Simulation summary

Al2NP in Pmc21, #26 (ε_biax = -3% in the (010) plane) was studied in DFT (PBEsol), where its average volume per atom equals 14 Å³ per atom.

Within DFT (PBEsol), Au2Ga2Te3Se in C2 is found to have an average volume per atom of 28 Å³ per atom.

Within MACE-MPA-0+D3(BJ) (machine-learned potential), MgCd3O4 in P-43m (+0.75% uniaxial strain along [110]) is found to have an average volume per atom of 15 Å³ per atom.

MgLa4Ga in P4/mmm was studied in PET-MAD-S 1.6 (machine-learned potential), where its average volume per atom equals 31 Å³ per atom.

Within HSE06 hybrid DFT, Li10N3Br in P-6m2, #187 (ε_biax = +2% in the (0001) plane) is found to have an average volume per atom of 13 Å³ per atom.

Within r2SCAN+rVV10, ZrPt2SSe5 in P3m1, #156 is found to have an average volume per atom of 22 Å³ per atom.

Within r2SCAN+rVV10, SnZnS2 in R3m, #160 (1 GPa) is found to have an average volume per atom of 24 Å³ per atom.

Within BEEF-vdW, Y2Sc2As3S in Cmmm, #65 is found to have an average volume per atom of 22 Å³ per atom.

Within DFT (PBEsol), TaTi2SiC4 in P3m1 (-2.4% uniaxial strain along [0001]) is found to have an average volume per atom of 12 Å³ per atom.

Within DFT-LDA, Cd2STe in Cm, #8 (remark: doubtful: it relaxed to a cell whose proportions differ from the given one's by over 8%) is found to have an average volume per atom of 23 Å³ per atom.

Within DFT (PBEsol), SrNiH6 in R-3m is found to have an average volume per atom of 9 Å³ per atom.

Nb2WTiC4 in Cm, #8 was studied in HSE06 hybrid DFT, where its average volume per atom equals 11 Å³ per atom.

Within r2SCAN meta-GGA, Cu2CdGeS2Se2 in Fmm2, #42 (ε_biax = -2.4% in the (001) plane) is found to have an average volume per atom of 21 Å³ per atom.

Within optPBE-vdW, Hf2Zr2S5Te3 in Pm is found to have an average volume per atom of 27 Å³ per atom.

Within LDA+U, FePTe in P21/c, #14 is found to have an average volume per atom of 16 Å³ per atom.

Cs2NaAlH6 in Fm-3m, #225 was studied in SevenNet-0 (machine-learned potential), where its average volume per atom equals 16 Å³ per atom.

tetrabromogermane in I-42m, #121 was studied in PBEsol+D3, where its average volume per atom equals 31 Å³ per atom. Measurements on GeBr4 (P21/c) find a volume of 34.68 Å³/atom (93 K, diffraction).

Within r2SCAN meta-GGA, wolframite InTaO4 in P2/c is found to have an average volume per atom of 12 Å³ per atom. When it is measured, the volume is 11.98 Å³/atom (diffraction).

CdInGaSe2Te2 in C2 (-2.4% uniaxial strain along [001]) was studied in AM05, where its average volume per atom equals 31 Å³ per atom.

Within MS-PBEl, CrPdNi4 in F-43m, #216 (remark: not the ground state) is found to have an average volume per atom of 12 Å³ per atom.

YSc3In2N6 in P3m1, #156 was studied in DFT (PBEsol), where its average volume per atom equals 12 Å³ per atom.

Within HSE12s, SrCaRh4Sn4 in Cmmm, #65 (uniaxial strain ε = +1.5% along [001]) is found to have an average volume per atom of 22 Å³ per atom.

GeIn2S2Te2 in R3m, #160 was studied in rVV10, where its average volume per atom equals 27 Å³ per atom.

Within HSE06 hybrid DFT, GaAl2N3 in P63mc, #186 is found to have an average volume per atom of 11 Å³ per atom.

Within r2SCAN meta-GGA, CdZnSn2Sb4 in I-4, #82 is found to have an average volume per atom of 33 Å³ per atom.

Mo2GeSi3 in Amm2, #38 was studied in r2SCAN+rVV10, where its average volume per atom equals 14 Å³ per atom.

Within HISS, cobalt metaborate in C2/c, #15 (remark: not the ground state) is found to have an average volume per atom of 8 Å³ per atom.

Within DFT (PBEsol), Ru4Ni2AlGa5 in I4mm, #107 is found to have an average volume per atom of 13 Å³ per atom.

Within N12, Al4AsSbBi2 in P2/m, #10 (1.5 GPa) is found to have an average volume per atom of 22 Å³ per atom.

Sr2CuS3 in Immm was studied in HSE12, where its average volume per atom equals 24 Å³ per atom.

AgZn2AlTe4 in I-42m, #121 was studied in optPBE-vdW, where its average volume per atom equals 31 Å³ per atom.

Within DFT (PBEsol), Cd2Zn3S3Se2 in R3m, #160 is found to have an average volume per atom of 23 Å³ per atom.